{"formula": "TaW4Mo3", "sg": "Cmmm", "xc": "SCAN", "density of states within about 0.2 eV of the Fermi energy [states/eV per atom]": 0.421}
{"formula": "GeSi11", "sg": "P3m1", "xc": "GFN1-xTB (tight binding)", "transverse sound velocity vt of the polycrystalline aggregate [km s⁻¹]": 4.353, "θD from the mean sound velocity [K]": 513.5}
{"formula": "ordered Si0.5Ge0.2Sn0.3", "sg": "R3m", "case": "-4.5% (0001) biaxial strain", "xc": "PET-OMAD-S (machine-learned potential)", "E_strain [meV/atom]": 31.91, "average in-plane stress (σxx + σyy)/2 (tensile > 0) [GPa]": -3.948}
{"formula": "Fe2Ni", "sg": "P-3m1", "case": "-3.6% (0001) biaxial strain", "xc": "WC", "theoretical E_gap [eV]": 0.00}
{"formula": "ε-FeSi", "sg": "P213", "case": "uniaxial strain ∥ [111]: -1.6%", "xc": "HSE03", "remark": "doubtful: the step to a band edge, which was taken from another method's bands, may not hold here", "theoretical E_gap [eV]": 1.21, "measured": "unstrained FeSi (P213): band gap 0.04 eV (approximate, correlated semiconductor, low-temperature gap)"}
{"formula": "Cs2MnFeS4", "sg": "Imm2", "case": "-3% equibiaxial strain in (001), other strain components zero", "xc": "DFT-PBE", "remark": "not the ground state; doubtful", "density of states within about 0.2 eV of the Fermi energy [states/eV per atom]": 0.315, "spin polarization near the Fermi level [%]": 8.61}
{"formula": "LaNi3B2", "sg": "P6/mmm", "xc": "DFT (LDA)", "density of states within about 0.2 eV of the Fermi energy [states/eV per atom]": 0.739}
{"formula": "Sc2InAlN4", "sg": "Cmmm", "xc": "LAK", "volume [A^3/atom]": 11.2}
{"formula": "TaSiC2", "sg": "P3m1", "xc": "PET-MAD-S 1.6 (machine-learned potential)", "volume [A^3/atom]": 12.2}
{"formula": "rutile HfO2", "sg": "P42/mnm", "xc": "DFT-PBEsol", "formation energy per atom [eV atom⁻¹]": -3.59, "measured": "HfO2 (monoclinic, P21/c): formation enthalpy -1113 kJ/mol (298 K)"}
{"formula": "ordered Sc0.75In0.25N", "sg": "R-3m", "xc": "DFT (LDA)", "effective mass of electrons [m_e]": 0.41}
{"formula": "β-Sn", "case": "+2% equibiaxial strain in (001), other strain components zero", "xc": "DFT-PBEsol", "density of states within about 0.2 eV of the Fermi energy [states/eV per atom]": 0.495, "average vF [10⁵ m/s]": 12.54, "E_strain [meV/atom]": 8.735, "average in-plane stress (σxx + σyy)/2 (tensile > 0) [GPa]": 2.438}
{"formula": "ordered In0.5Ga0.25Sc0.25N", "sg": "Pm", "case": "lattice parameters set to In2GaAlN4 values", "xc": "rVV10", "theoretical E_gap [eV]": 1.06}
{"formula": "corundum-type In2O3", "sg": "R-3c", "case": "uniaxial strain ∥ [0001]: -3%", "xc": "DFT-PBEsol", "effective mass of electrons [m_e]": 0.16, "measured": "unstrained In2O3 (cubic, Ia-3): electron mass 0.3 m_e"}
{"formula": "Mg2ZnO3", "sg": "P-3m1", "case": "+2.4% equibiaxial strain in (0001), other strain components zero", "xc": "r²SCAN+D4", "E_strain [meV/atom]": 14.10, "average in-plane stress (σxx + σyy)/2 (tensile > 0) [GPa]": 9.559}
{"formula": "ordered Mg0.4Cd0.2Hg0.4Te", "sg": "I-4m2", "xc": "MACE-MPA-0 (machine-learned potential)", "Hill shear modulus [GPa]": 12.99, "VRH Young's modulus [GPa]": 34.53, "elastic constant C11 [GPa]": 55.83, "elastic constant C12 [GPa]": 17.41, "elastic constant C13 [GPa]": 28.29, "elastic constant C33 [GPa]": 43.61}
{"formula": "hexagonal GeO2", "xc": "DFT-PBE", "volume [A^3/atom]": 14.3, "measured": "volume 13.53 Å³/atom (diffraction)"}
{"formula": "ordered Zr0.5Ti0.5PdSn", "sg": "P-4m2", "case": "at a pressure of 6 GPa", "xc": "DFT-r2SCAN", "remark": "without LO-TO splitting", "top zone-centre optical mode [cm^-1]": 243}
{"formula": "Ruddlesden–Popper Sr3Ti2O7", "sg": "I4/mmm", "case": "+1% (001) biaxial strain", "xc": "DFT-PBE", "volume [A^3/atom]": 13.4, "measured": "unstrained Sr3Ti2O7 (I4/mmm): volume 12.92 Å³/atom (diffraction)"}
{"formula": "ordered Na0.25Li0.75VO3", "sg": "C2", "xc": "DFT-r2SCAN", "magnetic moment per atom [Bohr magnetons per atom]": 0.00}
{"formula": "rocksalt ZrN", "sg": "Fm-3m", "case": "+3% equibiaxial strain in (001), other strain components zero", "xc": "DFT (LDA)", "remark": "without LO-TO splitting", "top zone-centre optical mode [cm^-1]": 505}
{"formula": "δ-AuSn", "sg": "P63/mmc", "case": "at a pressure of 2 GPa", "xc": "DFT-PBEsol", "volumetric change [%]": -2.049}
{"formula": "ordered Ba0.75Sr0.25O", "sg": "Pm-3m", "xc": "PET-OMat-S (machine-learned potential)", "polycrystalline longitudinal sound velocity [km s⁻¹]": 4.664, "transverse sound velocity vt of the polycrystalline aggregate [km s⁻¹]": 2.626, "θD from the mean sound velocity [K]": 314.6}
{"formula": "V3MnFeGe3", "sg": "P-31m", "xc": "DFT-PBE", "maximum local spin moment [μ_B]": 2.080}
{"formula": "Fe2CoNi", "sg": "Pmma", "case": "+3% equibiaxial strain in (010), other strain components zero", "xc": "DFT-PBEsol", "nearest-neighbor distance averaged over all atoms [Å]": 2.504, "shortest Fe nearest-neighbour distance [Å]": 2.501, "maximum first-shell bond length around iron [Å]": 2.569}
{"formula": "In2GaAs3", "sg": "P3m1", "xc": "DFT-HSE06", "theoretical E_gap [eV]": 0.42}
{"formula": "HgBr2", "case": "sheet", "xc": "DFT (LDA)", "valence band maximum below the vacuum level [eV]": 6.98}
{"formula": "B2Nb2SO7", "sg": "Cm", "case": "-3% (010) biaxial strain", "xc": "DFT-PBE", "volume [A^3/atom]": 10.0}
{"formula": "TiSi2O6", "sg": "C2", "case": "at 7.5 GPa", "xc": "DFT-PBE", "unit cell dimension a [Å]": 8.798, "unit-cell edge length b [Å]": 4.645, "c-axis lattice parameter [Å]": 5.415, "density [g cm⁻³]": 3.002, "nearest-neighbor distance averaged over all atoms [Å]": 1.643, "shortest O nearest-neighbour distance [Å]": 1.617}
{"formula": "ordered Al0.5In0.5N", "sg": "P-4m2", "xc": "PET-OMat-S+D3(BJ) (machine-learned potential)", "formation energy per atom [eV atom⁻¹]": -0.73}
{"formula": "SrCaPI", "sg": "Pmm2", "xc": "DFT-PBEsol", "maximum first-shell bond length around iodine [Å]": 3.329}
{"formula": "TiVS4", "case": "ultrathin sheet, lattice parameters set to HfVS4 values", "xc": "DFT-PBEsol", "vacuum work function [eV]": 5.96}